Simulation summary

cubic MgAgSb (magnesium silver antimonide) in F-43m, #216, (110) face, 11.4 Å film
functional: r2SCAN
WF: 4.17 eV

1H-AlCaSi(11-20) surface, 8.4 Å film
functional: PBEsol
WF: 4.15 eV

Se2Te2TiZr, sheet
functional: PBE
WF: 5.02 eV

Pd in Fm-3m, (111) surface, 20.5 Å film
functional: r2SCAN
WF: 5.25 eV
measured: work function = 5.55 eV ((111) face)

ZrRuNiSi2 in I-4m2, (100) surface, 3.8 Å film
functional: PBE
WF: 4.38 eV

monoclinic tungsten diphosphide(100) surface, 7.4 Å film
functional: PBEsol
WF: 4.74 eV

B2 ScAl in Pm-3m, (110) surface, 11.8 Å film
functional: WC
WF: 3.81 eV

cubic IrSn2(111) surface in Fm-3m, #225, 7.3 Å film
functional: r2SCAN
WF: 4.55 eV

orthorhombic PtSi in Pnma, (001) surface, 11.8 Å film
functional: PBEsol
WF: 4.78 eV
measured: PtSi (Pnma): work function = 5.4 eV (approximate mid-value of reported values)

monoclinic AsPTa(100) surface in C2/m, #12, 11.9 Å film
functional: PBEsol
WF: 4.75 eV

orthorhombic N2VW(100) surface in Imm2, #44, 9.8 Å film
functional: r2SCAN
WF: 4.56 eV

Co (cobalt), (110) film, about 8 Å thick, with Ir for the outermost Co
functional: r2SCAN
WF: 5.15 eV

monoclinic GePb2S4Sn in Pm, #6, sheet, 2 layers
functional: rev-vdW-DF2
remark: doubtful
WF: 2.89 eV

tetragonal CoNiSi4(101) surface in P4/mmm, #123, 9.3 Å film
functional: PBE
WF: 5.01 eV

tetragonal InPb4Te5(110) surface in I4/mmm, #139, 6.4 Å film
functional: PBE
WF: 4.28 eV

orthorhombic AlCu3(100) surface in Pmmn, #59, 4.2 Å film
functional: LDA
WF: 4.91 eV